Within r2SCAN, PdF₃ (space group No. 148) is found to have a volume of 12.8 A^3/atom. In experiments on PdF3 (R-3c), the volume is 12.78 Å³/atom (diffraction).
Na2AgSbS4 (space group I-42m) was studied in r2SCAN, where its volume equals 26.8 A^3/atom.
Within PBE, rock-salt ScSe is found to have a volume of 20.5 A^3/atom. Experimentally, it has a volume of 20.09 Å³/atom (diffraction).
BiCaNa (space group No. 216) was studied in HSEsol, where its volume equals 34.2 A^3/atom.